Simulation summary

| compound | space group | case | measured | theory | remark | result |
|---|---|---|---|---|---|---|
| CdZnS2 | P3m1, trigonal | -3% biaxial strain parallel to (11-20) | - | HSE06@PBE | - | calculated smallest direct gap 2.475 eV |
| PbSnSTe | R3m, rhombohedral | - | - | PBE0@PBE | - | calculated smallest direct gap 1.038 eV |
| Ga2Al4SbAs5 | P3m1, trigonal | - | - | DFT-r2SCAN | - | mean electron effective mass 0.11 m_e |
| TaMo3N4 | R-3m, rhombohedral | - | - | r2SCAN+rVV10 | - | density of states within about 0.2 eV of the Fermi level 0.618 states/eV per atom |
| SrPbTiSnSe6 | F-43m, cubic | - | - | DFT-PBE | - | volume 27.8 Å³/atom |
| Bi4Te3Se3 | - | two-dimensional structure | - | RPBE | - | hole mass (harmonic mean over directions) 1.089 m_e |
| NaHgAs | P4/nmm, tetragonal | - | - | RPBE | - | density of states within about 0.2 eV of the Fermi level 0.143 states/eV per atom |
| Hf3ZrS5Se3 | Pm, monoclinic | - | - | PET-OMAD-S+D3(BJ) (machine-learned potential) | - | shear modulus (Hill average) 32.66 GPa; Young's modulus (Hill average) 79.23 GPa |
| BaFe2HfO6 | R3, rhombohedral | - | - | LDA+U | - | largest spin moment on one atom 4.070 μB |
| HfSi3O8 | P3, trigonal | - | - | DFT-HSE06 | - | calculated smallest direct gap 6.693 eV |
| Hg4SSe3 | P3m1 | on the lattice of Cd4SSe3 | - | PET-OMat-S (machine-learned potential) | - | lowest optical phonon at the zone centre (negative if imaginary) 19.60 cm⁻¹ |
| WMoSe2Te2 | P-6m2, hexagonal | +0.75% biaxial strain parallel to (0001) | - | r2SCAN+D3(BJ) | - | hole mass (harmonic mean over directions) 0.601 m_e; energy relative to the unstrained cell 1.421 meV/atom; mean in-plane stress, positive in tension 1.405 GPa |
| GaVC2 | P6_3mc, hexagonal | - | - | DFT-PBEsol | doubtful | volume 11.9 Å³/atom |
| Sr2RuPbO6 | I4/m, tetragonal | - | - | DFT-PBEsol | doubtful | density of states within about 0.2 eV of the Fermi level 0.240 states/eV per atom; spin polarisation near the Fermi level -56.61 % |
| PtFe | P-6m2, hexagonal | - | PtFe (tetraferroplatinum, tetragonal, P4/mmm): density 15.16 g/cm³ | DFT-PBEsol | - | density 15.44 g/cm³; mean distance to the nearest neighbour 2.654 Å; lattice constant a 2.691 Å; lattice constant c 4.303 Å; mean distance from the Pt site to its 12 nearest neighbours 2.673 Å |
| SnZrO3 | R3m, rhombohedral | -1% biaxial strain parallel to (0001) | - | PBE+D3(BJ)-ATM | - | energy relative to the unstrained cell 2.437 meV/atom; mean in-plane stress, positive in tension -2.669 GPa |
| CsCl-type HgMn | Pm-3m | - | formation enthalpy -1 kcal/mol, or -0.0217 eV/atom | BLYP | doubtful: it includes the strain energy of another functional's geometry | formation energy 0.25 eV/atom |
| In2SbAs | Pmm2, orthorhombic | - | - | DFT (LDA) | - | formation energy -0.13 eV/atom |
| Y2Sc4InN7 | R3m | - | - | PET-MAD-S 1.6 (machine-learned potential) | - | bulk modulus 175 GPa |
| perovskite KTO | - | +1.6% biaxial strain parallel to (001) | unstrained KTaO3 (Pm-3m): volume 12.69 Å³/atom (298 K, diffraction) | MACE-MPA-0 (machine-learned potential) | - | volume 13.4 Å³/atom |
| YSc2AlN4 | C2, monoclinic | +0.75% biaxial strain parallel to (100) | - | DFT-PBEsol | doubtful: the gap is so narrow that the bands may be inverted | hole mass (harmonic mean over directions) 0.334 m_e |
| Hf3SnO8 | Cmmm, orthorhombic | - | - | DFT-PBEsol | - | density 10.15 g/cm³; mean distance to the nearest neighbour 2.174 Å; lattice constant a 7.173 Å; lattice constant b 10.08 Å; lattice constant c 3.539 Å; mean distance from the Sn site to its 8 nearest neighbours 2.188 Å |
| YAgSn | P-62m, hexagonal | - | - | DFT-PBEsol | - | formation energy -0.67 eV/atom |
| LaYAl2O6 | P4/mmm | at 10 GPa | - | DFT-PBEsol | - | volume 9.9 Å³/atom |
| Ga2AlAs3 | I-4m2, tetragonal | - | - | DFT-PBEsol | - | density 4.750 g/cm³; mean distance to the nearest neighbour 2.455 Å; lattice constant a 4.013 Å; lattice constant c 16.99 Å; mean distance from the As site to its 4 nearest neighbours 2.455 Å |
| Ga2SbBi | P4mm, tetragonal | pressurized to 6 GPa | - | PBE+D3+SOC | - | density of states at the Fermi level 0.375 states/eV per atom |
| NbWS4 | Cm, monoclinic | - | - | r2SCAN+D3(BJ) | - | shortest distance from S to its first shell of neighbours 2.404 Å; longest distance from S to its first shell of neighbours 2.472 Å |
| TeMoO6 | Amm2, orthorhombic | - | - | DFT-PBE | - | calculated band gap 0.00 eV |
| γ-yttrium pyrosilicate | - | - | - | RPBE | doubtful: it includes the strain energy of another functional's geometry | energy relative to the P21/m structure -8.97 meV/atom |
| Mn6InSb | P-6m2 | no spin | - | PW91 | doubtful: it includes the strain energy of another functional's geometry | energy relative to the ferromagnetic start 264.5 meV per Mn atom |
| TaNbSi2 | R-3m | - | - | DFT-PBEsol | - | volume 16.6 Å³/atom |
| BeZnS2 | R3m, rhombohedral | - | - | DFT (LDA) | - | mean electron effective mass 0.40 m_e |